Calculated properties

ZnCO3·5H2O in P-1, no. 2 by DFT-HSE06 -> calculated electronic band gap 6.19 eV
allabogdanite (diiron phosphide) in Pnma, no. 62 by DFT-r2SCAN -> V/N 11.1 Å^3/atom [experimental value: Fe2P (P-62m): volume = 11.46 Å³/atom (295 K, diffraction)]
PbGe2O6 in Pbcn, no. 60 by DFT-r2SCAN -> bulk modulus B 197 GPa
alpha-trititanium pentoxide by DFT-r2SCAN -> ΔHf -3.23 eV atom⁻¹ [experimental value: Ti3O5 (C2/m): formation enthalpy = -2450 kJ/mol (298 K)]
Co2RuBe3(11-2) slab in C2/m, no. 12 by DFT-r2SCAN -> surface energy γ 2.51 J/m^2
NbTcO4(110) slab in I41md, no. 109 by DFT-r2SCAN -> surface energy γ 1.43 J/m^2
ScGa5As in P2/m, no. 10 by DFT-r2SCAN -> V/N 19.8 Å^3/atom
NiVO2 in R-3m, no. 166 by DFT-HSE06 -> calculated min. direct gap 2.37 eV, ρ 6.14 g/cm³, E_hull (compound itself excluded from the hull) 153 meV atom⁻¹
Al2VO4 in Imma, no. 74 by DFT-r2SCAN -> magnetic moment 0.00 Bohr magnetons per atom
Ga2RuO6 in C2/m, no. 12 by DFT-r2SCAN (remark: the magnetic order is undecided) -> largest atomic magnetic moment 1.12 Bohr magnetons, magnetisation μ0M 0.00 T
iron(II,III) oxide (Fe3O4) in Cc, no. 9 by DFT-HSE06 -> HSE06 mean altermagnetic band splitting 0.026 eV
ScSiO3 in P-31m, no. 162 by DFT-r2SCAN -> V/N 13.0 Å^3/atom
Mg2C in Fm-3m by DFT-r2SCAN -> ΔHf 0.16 eV atom⁻¹
NaSbO3 in C2/c by DD-RSH-CAM with spin-orbit coupling -> calculated electronic band gap 6.82 eV [experimental value: NaSbO3 (ilmenite, R-3): band gap = 3.6 eV]
Ni3Pd2Cu in P4/mmm, (103) surface by DFT-r2SCAN -> surface energy γ 1.65 J/m^2
AlCrO2 in R-3m by DFT-r2SCAN -> ρ 4.44 g/cm³, E_hull (compound itself excluded from the hull) 142 meV atom⁻¹, crystal binding energy relative to isolated atoms 5.62 eV atom⁻¹, total density of states (TDOS) at EF 0.03 per eV per atom
Cd3BeTe4 in Cmc21, no. 36 by DFT-HSE06 -> V/N 31.6 Å^3/atom
V2CrAl(110) slab in F-43m, no. 216 by DFT-r2SCAN -> surface energy γ 2.13 J/m^2
Mg3Zn2O4 in R-3m, no. 166, spin-restricted by DFT-r2SCAN -> ΔHf -2.17 eV atom⁻¹
Cs8CrAs14O4 in C2 by DFT-HSE06 -> calculated electronic band gap 1.15 eV
Co2GeTe5 in P2/m by r2SCAN+rVV10 -> ρ 7.11 g/cm³, E_hull (compound itself excluded from the hull) 26 meV atom⁻¹, crystal binding energy relative to isolated atoms 3.46 eV atom⁻¹, total density of states (TDOS) at EF 0.35 per eV per atom
tin sesquiselenide (Sn2Se3) in R-3m, no. 166 by r2SCAN+rVV10 -> ρ 6.04 g/cm³, E_hull (compound itself excluded from the hull) 27 meV atom⁻¹, crystal binding energy relative to isolated atoms 3.41 eV atom⁻¹, total density of states (TDOS) at EF 0.30 per eV per atom
Ti4Co6Rh2In3Ga in R-3m, no. 166 by DFT-r2SCAN -> bulk modulus B 163 GPa
CrHf4N3 in Pbcm by DFT-r2SCAN -> largest atomic magnetic moment 3.60 Bohr magnetons, magnetisation μ0M 0.00 T, absolute DOS spin polarization at EF 0.00 %, E(lowest non-FM order) − E(FM) -93 meV per magnetic atom